{"formula": "Co3O4", "sg": "Imma", "xc": "r²SCAN", "maximum atomic magnetic moment μ_max [Bohr magnetons]": 2.30, "μ_0M_s [T]": 0.00, "energy of the lowest non-ferromagnetic order relative to the ferromagnetic state [meV per magnetic atom]": -16, "observed": "Co3O4 (spinel, Fd-3m): ordered moment 3.26 μB (powder, for Co, 4.2 K, neutron diffraction)"}
{"formula": "Ba2LuNbO6", "sg": "I4/m", "xc": "r²SCAN", "magnetic moment [μB/atom]": 0.00}